First-principles data

As2CuMn2O8 (P-1) by PBEsol → volume 12 Å³/atom
CdMg2S2Se (Cm) by PBEsol → volume 24 Å³/atom
AsMo2S2 (P21/m) by PBEsol → volume 17 Å³/atom
NbPtPd4 (Cmmm) by PBEsol → volume 15 Å³/atom
A15 iron (Pm-3n) by EAM (force field) → volume 12 Å³/atom [expt.: Fe (Im-3m): volume 11.77 Å³/atom (300 K, diffraction)]
Ag8Ga2In (Cm) by MACE-MPA-0 (machine-learned potential) → volume 18 Å³/atom
KBiS2 (P-3m1) by PBEsol → volume 27 Å³/atom [expt.: KBiS2 (R-3m): volume 27.18 Å³/atom (293 K, diffraction)]
CaGaI3 (C2/m) by PET-OMAD-S (machine-learned potential) → volume 39 Å³/atom
ordered Hf0.5Ti0.5Zr4In (C2/m) by PET-OMat-S (machine-learned potential) → volume 22 Å³/atom
Al4Pd11Pt (Amm2) by PET-OMat-S (machine-learned potential) → volume 15 Å³/atom
ordered In0.25Ga1.25Al0.5NP (P1) by PBEsol (remark: doubtful: it relaxed to a cell whose proportions differ from the given one's by over 8%) → volume 16 Å³/atom
ordered Ba0.5Ca0.5O (P4/mmm) by rigid-ion Morse (force field) → volume 17 Å³/atom
CdO4U (Cmmm) by HSE06 → volume 14 Å³/atom [expt.: volume 14.09 Å³/atom (diffraction)]
Ge2NiSr (R-3m) by r2SCAN+rVV10 → volume 20 Å³/atom
Ge6Ir4La (I-42m) by r2SCAN → volume 18 Å³/atom
ordered Hf3.5Zr0.5SiC2 (Cm) by PBEsol → volume 15 Å³/atom
Ag8CdSc10Tl (I4/mmm) by PET-MAD-S 1.6 (machine-learned potential) → volume 20 Å³/atom
InPd4Pt4 (I4/mmm) by r2SCAN → volume 15 Å³/atom
BiSbSe2Te (R3m) by PET-OMAD-S+D3(BJ) (machine-learned potential) → volume 27 Å³/atom
Ga3Hf4V (I4/mcm) by PBEsol → volume 18 Å³/atom
Cd2Hg3Se2Te3 (Cm) by r2SCAN → volume 33 Å³/atom
Cd5HgS3Se3 (Cm) by Stillinger-Weber (force field) → volume 26 Å³/atom
Heusler Ru2SiTi by r2SCAN → volume 13 Å³/atom
Ag4Si2Te5Se (Cm) by r2SCAN+D3(BJ) → volume 29 Å³/atom
NiCu8 (I4/mmm) by r2SCAN+rVV10 → volume 11 Å³/atom
MnV2Zr (Immm) by mBEEF → volume 15 Å³/atom
ordered La2Ni3PtSi0.5Ge3.5 (I-42m) by r2SCAN → volume 17 Å³/atom
Ti3Co2Li3 (P-62m) by r2SCAN → volume 15 Å³/atom
Cs2Rb4Au6Sb3As (Pm) by PET-MAD-S 1.6 (machine-learned potential) → volume 34 Å³/atom
Al2S2Se2Sr (Cccm) by PET-OMAD-S+D3(BJ) (machine-learned potential) → volume 23 Å³/atom
tetragonal silver tantalate by r2SCAN → volume 12 Å³/atom [expt.: AgTaO3 (R3c): volume 12.10 Å³/atom (diffraction)]
BGaNa2O4 (I-4) by PBEsol → volume 11 Å³/atom